DFT results

formula; space group; case; theory; remark; result; measured
Bi2InSbTe6; -; neutral Te vacancy (next to 1 Bi and 2 Sb) in a sheet, 20-atom cell; PBE0@PBE; doubtful; VBM depth below vacuum 4.92 eV; -
monoclinic TaSi3C4; Cm; -; r2SCAN meta-GGA; -; electronic density of states near the Fermi level (within about 0.4 eV) 0.278 states/eV per atom; -
orthorhombic Ru7Mo; Cmm2; -; DFT (PBE); -; electronic density of states near the Fermi level (within about 0.4 eV) 0.804 states/eV per atom; -
cubic Ga3Ta12Ge; Fm-3; -; DFT (PBE); -; "electronic density of states near the Fermi level (within about 0.4 eV) 1.136 states/eV per atom; E_mix (ref. Ta3Ge and Ta3Ga, both Pm-3n) 2.044 meV per atom"; -
orthorhombic Al2In4B2SbAs7; Amm2; -; DFT-LDA; -; heat of formation -0.05 eV atom⁻¹; -
fluorite-type PtAl2; Fm-3m; -; PW91; doubtful: it includes the strain energy of another functional's geometry; heat of formation -0.94 eV atom⁻¹; formation enthalpy = -252 kJ/mol (quoted from the de Boer and Pretorius compilations)
trigonal Al3NiPt; P3m1; -; MACE-MPA-0 (machine-learned potential); -; softest optical mode frequency at q = 0 (negative if unstable) 131.1 cm⁻¹; -
GaAlO3; R-3; (0001) surface, 8.8 Å film; HSE06@PBE; -; E_vac − E_CBM 2.44 eV; -
WMoS4; P-6m2; Fe substituting for Mo, under +2% of biaxial strain in the (0001) plane, 1 in 4; PBE+D3(BJ); doubtful; "cell spin magnetic moment 2.017 μB; max. atomic spin moment ms 1.834 μB"; -
monoclinic yttrium orthoniobate (YNbO4); P21; neutral Vac_Nb defect, pure-element reservoirs, 24-atom supercell; DFT (PBEsol); -; formation enthalpy 13.84 eV; -
elemental tantalum (Ta); -; thin (001)-oriented layer, thickness ≈ 10 Å; optB86b-vdW; -; electronic density of states near the Fermi level (within about 0.2 eV) 0.852 states/eV per atom; -
Ta2VB6; R-3m; -; r2SCAN meta-GGA; -; volume 8.7 Å³ per atom; -